Within r²SCAN, Li2Ti2ON2 (R3m) is found to have a formation energy of -1.8 eV/atom.
NaCON (R-3c) was studied in PBE0, where its formation energy equals -1.1 eV/atom.
Within GGA-PBEsol, CoScN (P4/mmm) is found to have a formation energy of -1.1 eV/atom.
Within r²SCAN+rVV10, CaYPt2P2 (P-6m2) is found to have a formation energy of -1.4 eV/atom.
Within r²SCAN, PdPt (P63/mmc) is found to have a formation energy of 0.0 eV/atom.
SrAu2 (Imma) was studied in r²SCAN, where its formation energy equals -0.8 eV/atom.
Within r²SCAN+rVV10, NaMgF3 (Pnma) is found to have a formation energy of -3.5 eV/atom. As measured, it has a formation enthalpy of -1702 kJ/mol (powder, 298 K, precipitation calorimetry).
Ga12P10Se2S (P21) was studied in HSE06, where its formation energy equals -0.6 eV/atom.